* ReMo2Se4Te2 (space group P3m1): r²SCAN+rVV10 E_form -0.4 eV atom⁻¹
* BeCd2SSe2 (space group Imm2): PET-OMAD-S (machine-learned potential) E_form -0.6 eV atom⁻¹
* SrSc2O4 (space group Ama2): r2SCAN (remark: doubtful: two programs disagree under PBEsol) E_form -3.4 eV atom⁻¹
* NbPt2Al5 (space group I4/mmm): SCAN+rVV10 E_form -0.8 eV atom⁻¹
* Co2Ni2CuAl5 (space group P2/m): PBEsol E_form -0.6 eV atom⁻¹
* Sc4In3N7 (space group I4/mmm), I4/mmm-type order, 57% pairs of dissimilar atoms: PET-OMat-S+D3(BJ) (machine-learned potential) E_form -1.1 eV atom⁻¹
* VZnCd2In3 (space group C2/m): r2SCAN E_form 0.1 eV atom⁻¹
* ordered PuIn0.5Ga0.5 (space group P4/mmm): PBEsol (remark: doubtful) E_form -0.4 eV atom⁻¹
* InAl2C (space group P63/mmc): vdW-DF-C09 E_form 0.0 eV atom⁻¹
* RuGa2 (space group P4/mmm): HSE06 (remark: doubtful: it includes the strain energy of another functional's geometry) E_form -0.3 eV atom⁻¹; vs expt.: RuGa2 (Fddd): formation enthalpy = -123 kJ/mol (give or take 0.017, by direct synthesis calorimetry)
* PdNi4In (space group P-6m2): SevenNet-l3i5 (machine-learned potential) E_form 0.1 eV atom⁻¹
* BaCa2ScO4F (space group I4/mcm): HSE06 E_form -3.3 eV atom⁻¹